r²SCAN predicts that Zr6MnRu3Al2O2 (space group Imm2, orthorhombic) has a volume of 15.7 Å^3/atom.

r²SCAN+rVV10 predicts that Cu4OI2 (space group P-42m, tetragonal) has a volume of 24.4 Å^3/atom.

r²SCAN gives VWN3 (space group P2_1/c, monoclinic) a volume of 9.8 Å^3/atom.

r²SCAN gives VFe2Ir (space group P4/mmm) a volume of 12.8 Å^3/atom.

r²SCAN gives MgZrWN4 (space group P-1) (no spin) a volume of 12.4 Å^3/atom.

GGA-PBEsol predicts that LiTi2Fe2Rh4Ga3 (space group P-3m1) has a volume of 12.8 Å^3/atom.

r²SCAN+rVV10 predicts that Zn2GaO3(NO3) (space group Ima2, orthorhombic) has a volume of 11.5 Å^3/atom.

r²SCAN predicts that CuIrO4 (space group Cmmm) has a volume of 10.2 Å^3/atom.

r²SCAN predicts that BiOF (space group I-4, tetragonal) has a volume of 19.0 Å^3/atom. Measurements on BiOF (P4/nmm) find a volume of 14.66 Å³/atom (diffraction).

r²SCAN gives Ge2MoO7 (space group I212121) a volume of 15.3 Å^3/atom.

r²SCAN+rVV10 predicts that La2Ni2Te5 (space group P63/mmc) has a volume of 27.9 Å^3/atom.

r²SCAN predicts that ZrReB3 (space group Cmcm, orthorhombic) has a volume of 10.1 Å^3/atom.

GGA-PBEsol predicts that L21 Fe2CrGa has a volume of 11.0 Å^3/atom. When it is measured, the volume is 12.35 Å³/atom (diffraction).

r²SCAN+rVV10 predicts that MoMnSb2 (space group P6_3/m, hexagonal) has a volume of 25.9 Å^3/atom.

r²SCAN+rVV10 gives Si3As2Se3 (space group P-1, triclinic) a volume of 25.1 Å^3/atom.

r²SCAN predicts that Nb12O29 (space group C2/m) has a volume of 14.1 Å^3/atom. In experiments on it, the volume is 13.96 Å³/atom (diffraction).